Computed values

In2PAs (R3m)
functional: DFT-PBE
atomic volume: 28.0 Å³ per atom

Sn2GeSi (P3m1), +3% uniaxial strain along [0001]
functional: PET-OMAD-S (machine-learned potential)
strain energy: 6.275 meV per atom
stress along the uniaxial loading direction (positive for tension): 2.378 GPa

Ru (Im-3m)
functional: DFT-PBEsol
remark: doubtful: it includes the strain energy of another functional's geometry
E − E_hcp: 683.0 meV per atom

HfZr3S8 (Amm2)
functional: DFT-r2SCAN
formation energy per atom: -1.57 eV atom⁻¹

In2SbAs (Ima2)
functional: DFT-PBEsol
ΔE relative to the P-4m2 configuration: 1.620 meV per atom

AlCu2InO4 (P2/m)
functional: DFT-PBE
remark: without LO-TO splitting
highest-frequency Γ mode without LO–TO splitting: 676 1/cm

MgZnO2 (C2/m)
functional: DFT-r2SCAN
calculated band gap Eg: 2.78 eV
expt.: MgZnO2 (alloy, P63mc): band gap 4.5 eV (film)

Pb3Ti2SnO9 (Cm)
functional: DFT-PBE
remark: doubtful
CBM effective mass: 0.89 m_e

SnSi5C6 (P3m1), +2% uniaxial strain along [0001]
functional: GFN1-xTB (tight binding)
strain energy: 5.719 meV per atom
stress along the uniaxial loading direction (positive for tension): 7.785 GPa

V3SnS8, sheet
functional: optB86b-vdW
spin polarization around the Fermi energy: 55.84 %
maximum site-projected spin moment: 0.939 μ_B

CoNi3Si8 (Cmmm), +2% uniaxial strain along [001]
functional: DFT-r2SCAN
near-Fermi-level density of states (DOS, window half-width ≈ 0.4 eV): 0.186 states/eV per atom

alpha-Bi2SeO5 (Aem2), -0.8% biaxial strain in the (001) plane
functional: PBE+D3(BJ)
lattice constant a: 11.29 angstrom
b-axis length: 16.29 angstrom
unit cell dimension c: 5.549 angstrom
density ρ: 7.506 g cm⁻³
mean distance to the closest neighbouring atom: 1.953 angstrom
minimum first-shell distance around Se: 1.710 angstrom
expt.: Bi2SeO5 (Aem2): a = 11.425, b = 16.244, c = 5.487 Å (293 K, diffraction, on the paper's own axes)